First-principles data

Rb2CaI3Cl in Immm; SevenNet-l3i5 (machine-learned potential); volume per atom 44.9 A^3/atom
hexagonal ScN in P-6m2, no. 187; PBEsol (remark: without LO-TO splitting); ω_max(Γ) 331 cm^-1 [experimental value: ScN (Fm-3m): highest zone-centre phonon = 340.7 cm⁻¹ (film, spectroscopic ellipsometry)]
orthorhombic Ca5TeSe4 in Immm, no. 71; PBEsol; frequency of the lowest Γ-point optical mode (negative values denote imaginary frequencies) 65.62 cm^-1; average high-frequency dielectric constant 6.083; orientationally averaged refractive index in the long-wavelength limit 2.466
tetragonal La2CuGaSb in P4/mmm, no. 123; r2SCAN; volume per atom 28.1 A^3/atom